DFT results

Cd1 O2 Zn1 [R3m], +2% uniaxial strain along [0001] by GGA-PBE (remark: without LO-TO splitting) → highest Γ-point phonon frequency 507 1/cm
perovskite MgGeO₃ [Pnma], -0.5% biaxial strain in the (001) plane by GGA-PBEsol (remark: without LO-TO splitting) → highest Γ-point phonon frequency 743 1/cm [measured: unstrained MgGeO3 (R-3): highest zone-centre phonon 722 cm⁻¹ (powder, Raman and infrared spectroscopy)]
ZrSe2, sheet by MACE-MPA-0 (machine-learned potential) (remark: without LO-TO splitting) → highest Γ-point phonon frequency 236 1/cm
Ni2 Pd1 Ru1 Si8 [P4/mmm] by PET-OMat-S (machine-learned potential) (remark: without LO-TO splitting) → highest Γ-point phonon frequency 400 1/cm
Cr1 N1 Nb1 [P4/nmm], -1.5% biaxial strain in the (001) plane, other dimensions held by GGA-PBE (remark: without LO-TO splitting) → highest Γ-point phonon frequency 597 1/cm
Ge3 Si1 [P3m1], +2.25% shear strain between [0001] and [11-20] by Tersoff (force field) (remark: without LO-TO splitting) → highest Γ-point phonon frequency 432 1/cm
Ca1 Ge1 O2 Pb5 Sn1 [Amm2] by GGA-PBEsol (remark: without LO-TO splitting) → highest Γ-point phonon frequency 401 1/cm
AlBNP [P-6m2], +1.5% biaxial strain in the (0001) plane, other dimensions held by PET-OMat-S+D3(BJ) (machine-learned potential) (remark: without LO-TO splitting) → highest Γ-point phonon frequency 978 1/cm
Ga3AlN4 [P-43m] by GFN1-xTB (tight binding) (remark: without LO-TO splitting) → highest Γ-point phonon frequency 475 1/cm
C2 Nb1 Ti1 [R3̄m] by SevenNet-l3i5 (machine-learned potential) (remark: without LO-TO splitting) → highest Γ-point phonon frequency 683 1/cm
WSeTe, sheet, +3% biaxial strain in its plane by GGA-PBE (remark: without LO-TO splitting) → highest Γ-point phonon frequency 264 1/cm
O4 Si1 Sn1 [P2₁2₁2] by MACE-MPA-0 (machine-learned potential) (remark: without LO-TO splitting) → highest Γ-point phonon frequency 776 1/cm
C1 Pt1 Si1 [F4̄3m] by PET-OMat-S (machine-learned potential) (remark: without LO-TO splitting) → highest Γ-point phonon frequency 321 1/cm
B3 AlSb by PET-MAD-S 1.6+D3(BJ) (machine-learned potential) (remark: without LO-TO splitting) → highest Γ-point phonon frequency 311 1/cm [measured: highest zone-centre phonon 319 cm⁻¹ (infrared reststrahlen reflectivity)]
Heusler LiAg2In [Fm-3m] by MACE-MPA-0 (machine-learned potential) (remark: without LO-TO splitting) → highest Γ-point phonon frequency 269 1/cm
dhcp Al, +3% biaxial strain in the (0001) plane by PBE+D3(BJ) (remark: without LO-TO splitting) → highest Γ-point phonon frequency 353 1/cm
BaCaSn2O6 [P4/mmm] by GGA-PBEsol (remark: without LO-TO splitting) → highest Γ-point phonon frequency 789 1/cm
rock salt BaS [Fm3̄m], +1% biaxial strain in the (001) plane by GGA-PBEsol (remark: without LO-TO splitting) → highest Γ-point phonon frequency 155 1/cm [measured: unstrained BaS (Fm-3m): highest zone-centre phonon 150 cm⁻¹ (infrared reflection TO mode)]
rock salt BaSe by r2SCAN meta-GGA (remark: without LO-TO splitting) → highest Γ-point phonon frequency 107 1/cm [measured: highest zone-centre phonon 100 cm⁻¹ (infrared reflection TO mode)]
Ge1 S4 Sb1 Y1 [I4̄m2] by SevenNet-l3i5 (machine-learned potential) (remark: without LO-TO splitting) → highest Γ-point phonon frequency 246 1/cm
Al1 B1 P2 [P6̄m2] by PBE+D4 (remark: without LO-TO splitting) → highest Γ-point phonon frequency 726 1/cm
W2MoCrN4 [P-3m1] by MACE-MPA-0 (machine-learned potential) (remark: without LO-TO splitting) → highest Γ-point phonon frequency 622 1/cm
Ta1 Te4 [P4/mcc], -2.4% biaxial strain in the (001) plane by GGA-PBEsol (remark: without LO-TO splitting) → highest Γ-point phonon frequency 186 1/cm
Fe1 Ni6 Pt1 [P4/mmm] by EAM (force field) (remark: without LO-TO splitting) → highest Γ-point phonon frequency 308 1/cm
Ca1 H2 O2, freestanding sheet by PBEsol+D3(BJ) (remark: without LO-TO splitting) → highest Γ-point phonon frequency 3700 1/cm
Al1 Ga5 N6 [P31m], +0.75% biaxial strain in the (0001) plane by GGA-PBE (remark: without LO-TO splitting) → highest Γ-point phonon frequency 664 1/cm
Mg1 N2 Sn1 [R3m] by PET-MAD-S 1.6 (machine-learned potential) (remark: without LO-TO splitting) → highest Γ-point phonon frequency 697 1/cm
Cu1 N2 Rb1 Ti1 [P4̄m2] by GGA-PBEsol (remark: without LO-TO splitting) → highest Γ-point phonon frequency 537 1/cm
wurtzite GaN [P6₃mc], +1.2% uniaxial strain along [1-100] by Stillinger-Weber (force field) (remark: without LO-TO splitting) → highest Γ-point phonon frequency 863 1/cm [measured: unstrained GaN (P63mc): highest zone-centre phonon 692 cm⁻¹ (300 K, inelastic x-ray scattering)]
In2 Tl1 [P6/mmm], on the lattice of TlBi2 by vdW-DF-cx (remark: doubtful: differences from other cells or methods may come from unequal k-meshes, smearings or other settings; without LO-TO splitting) → highest Γ-point phonon frequency 69 1/cm
ZrWN2 [P3m1] by SevenNet-0 (machine-learned potential) (remark: without LO-TO splitting) → highest Γ-point phonon frequency 714 1/cm
Al1 Cu2 Ni1 [F4̄3m], at 3 GPa by GGA-PBEsol (remark: without LO-TO splitting) → highest Γ-point phonon frequency 325 1/cm